DFT results

r2SCAN meta-GGA predicts that ScNbFeGe2 [No. 12] has a mass density of 7.001 g/cm^3, an average nearest-neighbor distance of 2.465 Å, an a-axis lattice constant of 9.997 Å, a lattice parameter b of 3.848 Å, a c-axis lattice parameter of 9.440 Å and a ∠(a, c) of the conventional cell of 117.7 deg.
optB88-vdW gives a Sc_Hf center in HfNiAuAl [No. 164] (substitution level 1/8) (remark: doubtful: it includes the strain energy of another functional's geometry) a substitution energy E_sub of -0.42 eV.
HSE06 hybrid DFT gives Ta2V3Ni [No. 166] a density of states within about 0.4 eV of the Fermi energy of 0.804 states/eV per atom.
optB86b-vdW gives SrNiSi2 (11-20) [No. 160] (9.7-Å-thick slab) an electron work function of 3.46 eV.
v2-sregTM gives a v_C× center (next to 6 V) in TiVInC [No. 164] (simulation box of 32 atoms) a density of states within about 0.4 eV of the Fermi energy of 0.507 states/eV per atom.
HSE06 hybrid DFT predicts that a Ga_Fe× center in Mg2FeGa3 [No. 194] (simulation box of 36 atoms) has a density of states within about 0.4 eV of the Fermi energy of 0.240 states/eV per atom, a spin polarization ratio near the Fermi energy of -3.66 %, a total spin moment m_s of the cell of 11.04 Bohr magnetons and a maximum spin magnetic moment on a single atom of 2.781 Bohr magnetons.
HSE06 hybrid DFT gives LaSc2Zn [P4/mmm] a density of states within about 0.4 eV of the Fermi energy of 0.871 states/eV per atom.
HSE06 hybrid DFT predicts that NaMg2AlS4 (100) [No. 121] (15.0-Å-thick slab) has a CBM depth below vacuum of 3.55 eV.
When HZn2PO5 (P-1) is measured, a = 5.554, b = 5.699, c = 6.473 Å (powder X-ray diffraction, on the paper's own axes). r2SCAN meta-GGA gives HZn2PO5 [No. 2] an a-axis lattice constant of 5.536 Å, a lattice parameter b of 5.688 Å and a c-axis lattice parameter of 6.479 Å.
r2SCAN meta-GGA predicts that Hf2ZrC2N (10-10) [No. 164] (8.4-Å-thick slab) has a density of states within about 0.2 eV of the Fermi energy of 0.543 states/eV per atom.
B3LYP predicts that BaCaTe2 [R-3m] has a calculated band-gap energy of 2.71 eV.
WC gives the (010) surface of BaMo2F8 [Immm] (12.5 Å film) (remark: not the ground state) a maximum spin magnetic moment on a single atom of 2.422 Bohr magnetons.
PBEsol+DMFT predicts that Ti5Mn4Fe [No. 123] has a max. long-lived d moment (PM state) of 0.683 Bohr magnetons, an instantaneous d-shell moment (maximum over sites) of 2.092 Bohr magnetons and a quasiparticle mass enhancement of 1.583.
bond-order (force field) predicts that Cd4ZnTe5 [Cm] has an atomic volume of 32.6 Å3/atom.
SevenNet-l3i5 (machine-learned potential) gives a Se_C center (site 1 of 2) in TaNb2CN2 [No. 156] (substitution level 1/8) a substitution energy E_sub of 2.27 eV.
BEEF-vdW predicts that a Te_Mg center in LiNbO3-type MgTiO3 [No. 161] (substitution level 1/8) has a substitution energy E_sub of 7.94 eV.